SrLa4Ti4O15 (P-3c1): calculated and measured properties

Static dielectric constant: calculated: GGA-PBEsol 72.4; r²SCAN 74 | measured: 43.8 (at microwave frequency)
Band gap: calculated: DD-RSH-CAM with spin-orbit coupling 5.24 eV; r²SCAN 3.18 eV; GGA-PBEsol 2.77 eV | measured: 3.82 eV (powder, diffuse reflectance onset)